Na (space group Im-3m, No. 229) by GGA-PBEsol => density of states N(E) averaged over approximately E<sub>F</sub> ± 0.2 eV 0.458 states/eV per atom, ⟨v<sub>F</sub>⟩ 10.71 10⁵ m/s, Voigt–Reuss–Hill shear modulus 2.81 GPa, E<sub>VRH</sub> 7.54 GPa, C<sub>11</sub> 8.86 GPa, C<sub>12</sub> 7.41 GPa; vs experimental value: shear modulus = 2.53 GPa, Young's modulus = 3.9 GPa (polycrystal, 295 K, nanoindentation), C11 = 7.39 GPa (bcc, single crystal), C12 = 6.47 GPa (single crystal, 300 K)
Pt3CoGeSi3 (space group Pm), -1.5% biaxial strain in the (001) plane, other dimensions held by r²SCAN => density of states N(E) averaged over approximately E<sub>F</sub> ± 0.2 eV 0.262 states/eV per atom, E(ε) − E(0) 9.593 meV atom⁻¹, average in-plane normal stress (+ tensile, − compressive) -7.223 GPa
TaSi<sub>4</sub>CGe<sub>4</sub> (space group Imm2, No. 44) by GFN1-xTB (tight binding) => density of states N(E) averaged over approximately E<sub>F</sub> ± 0.2 eV 0.564 states/eV per atom
Pd<sub>3</sub>Sn<sub>2</sub>Sb<sub>2</sub> (space group Cm, No. 8), in the unit cell of Ni<sub>3</sub>Sn<sub>2</sub>Sb<sub>2</sub> by GGA-PBEsol => density of states N(E) averaged over approximately E<sub>F</sub> ± 0.2 eV 0.307 states/eV per atom
SnSi<sub>3</sub>C<sub>2</sub>Ge<sub>2</sub> (space group Pmm2, No. 25), +2.4% equibiaxial strain in (001) by r²SCAN => density of states N(E) averaged over approximately E<sub>F</sub> ± 0.2 eV 0.190 states/eV per atom, average in-plane normal stress (+ tensile, − compressive) 1.640 GPa
PtAuSn<sub>2</sub> (space group P-3m1, No. 164) by optB86b-vdW => density of states N(E) averaged over approximately E<sub>F</sub> ± 0.2 eV 0.463 states/eV per atom, ⟨v<sub>F</sub>⟩ 7.391 10⁵ m/s
FeCo<sub>7</sub> (space group Cmm2, No. 35) by GGA-PBE => density of states N(E) averaged over approximately E<sub>F</sub> ± 0.2 eV 0.882 states/eV per atom, spin polarisation near the Fermi level -65.36 %, maximum local spin moment 2.551 μ_B
Ti2AgIn (space group P4mm) by GGA-PBEsol => density of states N(E) averaged over approximately E<sub>F</sub> ± 0.2 eV 1.030 states/eV per atom, ⟨v<sub>F</sub>⟩ 2.507 10⁵ m/s
Co<sub>4</sub>HfVSi<sub>4</sub> (space group Cmmm, No. 65) by GGA-PBE => density of states N(E) averaged over approximately E<sub>F</sub> ± 0.2 eV 0.591 states/eV per atom, spin polarisation near the Fermi level 11.43 %, maximum local spin moment 1.045 μ_B
SrIn<sub>4</sub> (space group I4/mmm, No. 139) by PBE+D3(BJ) (remark: doubtful) => density of states N(E) averaged over approximately E<sub>F</sub> ± 0.2 eV 0.268 states/eV per atom
HfNi<sub>2</sub>Si<sub>2</sub> (space group I4/mmm, No. 139), -1% equibiaxial strain in (001) by GGA-PBE => density of states N(E) averaged over approximately E<sub>F</sub> ± 0.2 eV 0.556 states/eV per atom
PtSi (space group Pm-3m, No. 221), under 12 GPa pressure by GGA-PBE => density of states N(E) averaged over approximately E<sub>F</sub> ± 0.2 eV 0.311 states/eV per atom, ⟨v<sub>F</sub>⟩ 10.61 10⁵ m/s, relative enthalpy ΔH vs. the Pnma polymorph 402.3 meV atom⁻¹